Crystal  Symmetry  Functional  Remark  Result  experiment
Ga2SiO5  #58  r²SCAN  -  calculated density 4.416 g/cm³; ⟨d_NN⟩ 1.727 Å; cell parameter a 7.982 Å; lattice parameter b 8.121 Å; unit-cell parameter c 5.743 Å; average bond length from Ga to its 5 closest atoms 1.941 Å  -
TiOs2Ge  #225  r²SCAN  -  calculated density 14.77 g/cm³; ⟨d_NN⟩ 2.635 Å; cell parameter a 6.084 Å; average of the 8 shortest interatomic distances from the Os site 2.635 Å  -
Li2LaBiSeS3  #6  r²SCAN  -  calculated density 4.772 g/cm³; ⟨d_NN⟩ 2.708 Å; cell parameter a 6.746 Å; lattice parameter b 4.119 Å; unit-cell parameter c 7.102 Å; cell angle beta (conventional cell) 108.8 deg  -
Sc2InAlGa2N6  #6  HSE06  -  calculated density 6.087 g/cm³; ⟨d_NN⟩ 2.121 Å; cell parameter a 5.325 Å; lattice parameter b 3.084 Å; unit-cell parameter c 7.560 Å; cell angle beta (conventional cell) 90.34 deg  -
MgYCu2  #225  r²SCAN  -  calculated density 5.508 g/cm³; ⟨d_NN⟩ 2.865 Å; cell parameter a 6.617 Å; average of the 8 shortest interatomic distances from the Cu site 2.865 Å  -
Pb3ZnSTe3  #160  r²SCAN  -  calculated density 6.243 g/cm³; ⟨d_NN⟩ 2.666 Å; cell parameter a 8.741 Å; unit-cell parameter c 13.29 Å; average of the 4 shortest interatomic distances from the Pb site 3.079 Å  -
BaZrN2  #129  r²SCAN  -  calculated density 5.829 g/cm³; ⟨d_NN⟩ 2.237 Å; cell parameter a 4.171 Å; unit-cell parameter c 8.404 Å; average of the 5 shortest interatomic distances from the Zr site 2.168 Å  a = 4.161, c = 8.392 Å (powder, diffraction)
BiTeO  #139  r²SCAN  -  calculated density 8.204 g/cm³; ⟨d_NN⟩ 2.497 Å; cell parameter a 4.102 Å; unit-cell parameter c 16.96 Å; mean radius of the first coordination shell around the tellurium site 2.725 Å  -
Y2LaNi  #99  r²SCAN  -  calculated density 5.603 g/cm³; ⟨d_NN⟩ 3.085 Å; cell parameter a 3.499 Å; unit-cell parameter c 9.088 Å; mean radius of the first coordination shell around the yttrium site 3.528 Å  -
Ti2Ru3RhAl2  #123  r²SCAN  -  calculated density 8.332 g/cm³; ⟨d_NN⟩ 2.613 Å; cell parameter a 3.031 Å; unit-cell parameter c 12.06 Å; average of the 8 shortest interatomic distances from the Rh site 2.616 Å  -
Sr2LuAsO6  #225  r²SCAN  -  calculated density 6.846 g/cm³; ⟨d_NN⟩ 2.063 Å; cell parameter a 7.967 Å; average bond length from Sr to its 12 closest atoms 2.821 Å  -
Ag4PbSiS6  Cm  r²SCAN  -  calculated density 5.079 g/cm³; ⟨d_NN⟩ 2.345 Å; cell parameter a 7.024 Å; lattice parameter b 12.07 Å; unit-cell parameter c 6.630 Å; cell angle beta (conventional cell) 92.05 deg  -
FePt2In  #123  r²SCAN  not the ground state  calculated density 14.83 g/cm³; ⟨d_NN⟩ 2.728 Å; cell parameter a 2.890 Å; unit-cell parameter c 7.517 Å; average of the 12 shortest interatomic distances from the In site 2.883 Å  -
CoFBr  #11  r²SCAN+rVV10  -  calculated density 4.723 g/cm³; ⟨d_NN⟩ 2.184 Å; cell parameter a 5.612 Å; lattice parameter b 3.477 Å; unit-cell parameter c 6.018 Å; cell angle beta (conventional cell) 109.0 deg  -
InAl7N8  #156  r²SCAN  -  calculated density 3.921 g/cm³; ⟨d_NN⟩ 1.901 Å; cell parameter a 3.154 Å; unit-cell parameter c 20.44 Å; average of the 4 shortest interatomic distances from the In site 2.090 Å  -
Ba2SrPbTe2S2  #10  r²SCAN  -  calculated density 5.211 g/cm³; ⟨d_NN⟩ 3.237 Å; cell parameter a 8.048 Å; lattice parameter b 4.625 Å; unit-cell parameter c 8.087 Å; cell angle beta (conventional cell) 109.8 deg  -
Hf3MoCN3  #221  r²SCAN  -  calculated density 12.29 g/cm³; ⟨d_NN⟩ 2.262 Å; cell parameter a 4.525 Å; average of the 6 shortest interatomic distances from the Mo site 2.262 Å  -
PbGeSi6  #160  r²SCAN  -  calculated density 4.147 g/cm³; ⟨d_NN⟩ 2.418 Å; cell parameter a 7.986 Å; unit-cell parameter c 9.751 Å; average of the 4 shortest interatomic distances from the Pb site 2.586 Å  -
Ga3BAs2Sb2  #25  r²SCAN  -  calculated density 5.514 g/cm³; ⟨d_NN⟩ 2.417 Å; cell parameter a 4.003 Å; lattice parameter b 4.005 Å; unit-cell parameter c 11.52 Å; average of the 4 shortest interatomic distances from the B site 2.323 Å  -
RuAgGaAl  #216  r²SCAN  -  calculated density 8.728 g/cm³; ⟨d_NN⟩ 2.663 Å; cell parameter a 6.150 Å; average of the 8 shortest interatomic distances from the Ag site 2.663 Å  -
Na4ZnAsP  #160  HSE06  -  calculated density 2.385 g/cm³; ⟨d_NN⟩ 2.648 Å; cell parameter a 5.047 Å; unit-cell parameter c 24.93 Å; mean shortest distance from As to any other atom 2.300 Å; mean shortest distance from P to any other atom 2.210 Å  -
lanthanum indium oxide (LaInO3)  #74  HSE06  -  calculated density 7.110 g/cm³; ⟨d_NN⟩ 2.189 Å; cell parameter a 5.813 Å; lattice parameter b 8.377 Å; unit-cell parameter c 5.788 Å; average of the 6 shortest interatomic distances from the In site 2.161 Å  -
InAl3P3Sb  #38  r²SCAN  -  calculated density 3.582 g/cm³; ⟨d_NN⟩ 2.455 Å; cell parameter a 4.047 Å; lattice parameter b 8.185 Å; unit-cell parameter c 11.49 Å; average of the 4 shortest interatomic distances from the In site 2.598 Å  -
MgHgSnPbP4  #82  r²SCAN  -  calculated density 5.396 g/cm³; ⟨d_NN⟩ 2.545 Å; cell parameter a 5.938 Å; unit-cell parameter c 11.78 Å; average bond length from Sn to its 4 closest atoms 2.524 Å; average bond length from Pb to its 4 closest atoms 2.621 Å  -